{"compound": "Nb2CN", "space_group": "Fd-3m, cubic", "method": "DFT-PBE", "volume [Å³/atom]": 11.1}
{"compound": "pyrochlore In2Ge2O7", "system": "(001) plane strained biaxially by +1.2%", "method": "DFT-PBEsol", "volume [Å³/atom]": 10.8, "lab value": "unstrained In2Ge2O7 (C2/m): volume = 12.54 Å³/atom (diffraction)"}